Simulation summary

Compound, Symmetry, System, Method, Calculated band gap [eV], measured
rock-salt lead selenide, -, applied [001]–[110] shear of +3.6%, hybrid DFT (HSE06), 0.53, "unstrained PbSe (rocksalt, Fm-3m): band gap 0.18 eV (82 K, optical absorption)"
W3MoSe2Te6, P3m1, +1.2% [1-100] uniaxial strain, hybrid DFT (HSE06), 0.53, -
SiSe2, I-42d, +1.2% biaxial strain in the (001) plane, OFR2, 2.52, unstrained SiSe2 (phase not stated): band gap 2.4 eV
Co3PtSi4, R3, -, PBEsol+DMFT, 0.00, -
ZrMo2B2, I4/mmm, on the lattice of ZrV2B2, hybrid DFT (HSE06), 0.00, -
ordered Ga0.5Al0.5N, R-3m, -, HSE03, 3.50, -
Mg2ScSn, P4/mmm, -, hybrid DFT (HSE06), 0.00, -
LiTaO3 (lithium tantalate), Pm-3m, -, hybrid DFT (HSE06), 3.81, LiTaO3 (R3c): band gap 4.7 eV
MgZn2SeTe2, P3m1, +2.4% [0001] uniaxial strain, hybrid DFT (HSE06), 1.44, -
Ga3NAs2, P3m1, "(10-10)-plane biaxial strain: +2.4%, cell clamped out of plane", DFT (r2SCAN), 0.00, -
Cs3BO3 (cesium orthoborate), P63/m, -, hybrid DFT (HSE06), 1.94, -
TaMoS3Te, P3m1, biaxially strained by -2% in the (0001) plane, r²SCAN+D3(BJ), 0.00, -
BaPbTe2, R-3m, fixed SrPbTe2 cell, hybrid DFT (HSE06), 2.22, -
NaHgSbS4, I-4, fixed NaHgPS4 cell, hybrid DFT (HSE06), 2.68, -
HfPtPd2, P4/mmm, -, HSE12s, 0.00, -
InAl2PSb2, Cm, -, HISS+SOC, 0.42, -
MgRuAs, P4/nmm, -, HSEsol, 0.00, -
WGeSi, P-62m, on the lattice of RuGeSi, DFT (r2SCAN), 0.00, -
YScZn2, Fm-3m, -, hybrid DFT (HSE06), 0.00, -
Co2GaGe, Fm-3m, -, TM, 0.00, -
MoNi2, Cmcm, -, vdW-DF3-opt1, 0.00, -
ordered Mg0.5Zn0.5O, P63mc, at 9 GPa, DSH, 5.11, "Mg0.5Zn0.5O (alloy, P63mc): band gap 4.5 eV (film)"
Cd5PbSe4Te2, P3m1, -, SCAN0, 2.00, -
CsNO3 (cesium nitrate), R32, -, vdW-DF-cx, 2.86, -